DFT results

Hf<sub>2</sub>TiN<sub>3</sub> in Immm, under biaxial strain of -1.5% in the (010) plane; PBEsol; longest distance from Ti to its first shell of neighbours: 2.220 Å; strain normal to the (010) plane: 0.607 %
Gd<sub>2</sub>Zr<sub>3</sub>Ir<sub>3</sub> in P6<sub>3</sub>/mcm; PBE+U; volume: 21.2 Å³ per atom
Mg<sub>2</sub>Pt in P6<sub>2</sub>22, +2% biaxial (10-10) strain at constant perpendicular cell length; PBEsol; density of states within about 0.4 eV of the Fermi level: 0.359 states/eV per atom; energy relative to the unstrained cell: 8.851 meV/atom; mean in-plane stress, positive in tension: 3.651 GPa
ordered Si<sub>0.5</sub>Ge<sub>0.5</sub> in P6<sub>3</sub>/mmc, +2.4% strain along [11-20], no Poisson relaxation; GFN1-xTB (tight binding); energy relative to the unstrained cell: 5.230 meV/atom; uniaxial stress, positive in tension: 2.926 GPa
rutile VO2 in P42/mnm; PBEsol (remark: doubtful: it includes the strain energy of another functional's geometry); formation energy: -2.37 eV per atom; vs measured: formation enthalpy -713 kJ/mol (tetragonal)
CdMg<sub>3</sub>STe<sub>3</sub> in Pmm2; PET-MAD-S 1.6 (machine-learned potential) (remark: without LO-TO splitting); highest zone-center phonon: 320 cm⁻¹
Bi<sub>2</sub>Te<sub>3</sub> in R-3m, under biaxial strain of +2% in the (0001) plane; PBE+D3(BJ); volume: 34.2 Å³ per atom; vs measured: unstrained Bi2Te3 (R-3m): volume 33.87 Å³/atom (diffraction)
Mg6CuSn in Amm2; PBE; longest distance from Cu to its first shell of neighbours: 3.588 Å
CdHgZnS3 in P3m1, +1% biaxial strain in the (0001) plane; PBE+D3(BJ); volume: 23.6 Å³ per atom
InGa<sub>2</sub>As<sub>2</sub>Sb in I-4m2, shear strain of +1.2% between the [110] and [001] directions; PET-OMat-S (machine-learned potential); lowest optical phonon at the zone centre (negative if imaginary): 54.03 cm⁻¹
AgGaSeTe in Cc, under biaxial strain of +2.4% in the (001) plane; GW (G0W0@PBE); calculated band gap: 0.84 eV
Sc4O3S3 in P2/m, at 8 GPa; r2SCAN; longest distance from O to its first shell of neighbours: 2.273 Å; change in volume: -6.915 %
α-PbF<sub>2</sub>; PBEsol; electron effective mass: 0.87 electron masses
TaSTe, atomically thin sheet, under an in-plane biaxial strain of +1%; PBEsol; density of states within about 0.2 eV of the Fermi level: 0.764 states/eV per atom; energy relative to the unstrained cell: 2.183 meV/atom; mean in-plane stress, positive in tension: 0.999 N/m
beta-quartz SiO<sub>2</sub>, under biaxial strain of -1% in the (10-10) plane; SCAN; calculated band gap: 6.25 eV; vs measured: unstrained SiO2 (amorphous): band gap 8.9 eV (approximate)
rock-salt GeSe in Fm-3m; r²SCAN+rVV10; volume: 21.9 Å³ per atom; vs measured: GeSe (Pnma): volume 22.57 Å³/atom (diffraction)